Computed values

SevenNet-0 (machine-learned potential) run on tetragonal BeIn2GeN4 (I-42m, no. 121) finished: atomic volume = 13 Å³/atom
PBEsol run on rhombohedral Fe2Co3Ni2 (R3m, no. 160) (remark: without LO-TO splitting) finished: highest-frequency Γ mode without LO–TO splitting = 297 1/cm
HSE06 run on TaWIr6 (P-6m2) finished: average DOS within approximately ±0.4 eV of the Fermi level = 0.340 states/eV per atom
PBEsol run on tetragonal ordered Zr2Ge0.5Si0.5 (P4/mcc, no. 124), point defect Kr_i^×, 24-atom cell finished: average DOS within approximately ±0.4 eV of the Fermi level = 0.551 states/eV per atom
HSE06 run on tetragonal Cs4KCuO2Se (P4/mmm, no. 123) finished: calculated largest energy gap near the Fermi level = 2.071 eV, calculated occupied-unoccupied gap = 2.071 eV
BEEF-vdW run on orthorhombic Cu2ZnGeS2Te2 (Fmm2, no. 42) finished: average DOS within approximately ±0.4 eV of the Fermi level = 0.154 states/eV per atom
r2SCAN run on hexagonal Ti3Cu4Si2 (P-62m, no. 189), (10-10)-oriented surface, 15.7 Å film finished: WF = 3.6 eV
PBEsol run on tetragonal SrAg2GeSi (I4mm, no. 107), (100)-oriented surface, 4.4 Å film finished: average DOS within approximately ±0.2 eV of the Fermi level = 0.648 states/eV per atom
PBEsol run on tetragonal Y5Ag (P4/mmm, no. 123) (remark: without LO-TO splitting) finished: highest-frequency Γ mode without LO–TO splitting = 134 1/cm
r2SCAN run on Hf2NbAg (P4/mmm), (110) surface, 4.8 Å film finished: surface energy γ = 1.9 J m-2
HSE06 run on orthorhombic YMoN3 (Ama2, no. 40) finished: cell length a = 3.731 Å, lattice constant b = 14.38 Å, c lattice constant = 5.392 Å, volumetric mass density = 5.209 g/cm^3, average nearest-neighbor distance = 1.933 Å, shortest interatomic distance = 1.760 Å
PET-MAD-S 1.6 (machine-learned potential) run on hexagonal Zr4AuSnC2 (P-6m2, no. 187), point defect Va_Zr^× (site 2 of 2), 32-atom cell, from the pure elements finished: energy of formation = 4.3 eV
HSE06 run on monoclinic Hf3N4 (C2/m, no. 12), (001)-oriented surface, 5.4 Å film finished: calculated direct band gap = 3.139 eV; vs measured: bulk Hf3N4 (I-43d): band gap 1.8 eV (at an unstated temperature, by x-ray absorption and emission)
PBEsol+DMFT run on trigonal TaCrN (P31m, no. 157), (10-10)-oriented surface, 17.5 Å film (remark: doubtful: the result may owe much to the strain of another method's geometry) finished: largest screened d-shell local moment in the paramagnetic phase = 1.132 Bohr magnetons, largest instantaneous d-shell magnetic moment = 2.288 Bohr magnetons, m*/m_band = 1.613
r2SCAN run on tetragonal Ag2CuSn (P4/mmm, no. 123) finished: average DOS within approximately ±0.4 eV of the Fermi level = 0.294 states/eV per atom
r2SCAN run on hexagonal MgNi (P63/mmc, no. 194), (10-10)-oriented surface, 8.6 Å film finished: WF = 3.9 eV
r2SCAN run on orthorhombic V3C (Pmmn, no. 59), point defect C_i^×, 32-atom cell finished: average DOS within approximately ±0.4 eV of the Fermi level = 0.565 states/eV per atom
r2SCAN+D3(BJ) run on tetragonal CuAl3P2Se2 (P-4m2, no. 115), point defect S_P, 1 in 8 (remark: doubtful) finished: net spin magnetization integrated over the cell = 0.222 Bohr magnetons, maximum site-projected spin moment = 0.007 Bohr magnetons
HSE06 run on orthorhombic Sr2CaAu (Pnma, no. 62), (100)-oriented surface, 11.9 Å film (remark: doubtful: it includes the strain energy of another functional's geometry) finished: surface energy γ = 0.5 J m-2
LDA run on cubic RhAsS (P213, no. 198), (110)-oriented surface, 12.2 Å film (remark: doubtful: it includes the strain energy of another functional's geometry) finished: surface energy γ = 1.9 J m-2
PBEsol run on tetragonal MnCo5 (P4/mmm, no. 123), (110)-oriented surface, 6.9 Å film finished: average nearest-neighbor distance = 2.408 Å, z_max − z_min of the slab's atomic positions = 5.931 Å, shortest interatomic distance = 2.381 Å
r2SCAN run on monoclinic ordered Sn0.25Ge0.75 (C2/m, no. 12), point defect Va_Sn^× (next to 4 Ge), 32-atom cell, Sn-rich finished: energy of formation = 2.8 eV
TM run on Cu5NiSe8 (F-43m) finished: average DOS within approximately ±0.4 eV of the Fermi level = 0.793 states/eV per atom
SCAN+rVV10 run on ζ-Ti4N3, point defect S_N (site 2 of 2), 1 in 12 (remark: doubtful: the average over energy may be far from the value at the Fermi level itself, and can even change the other way) finished: average DOS within approximately ±0.4 eV of the Fermi level = 0.456 states/eV per atom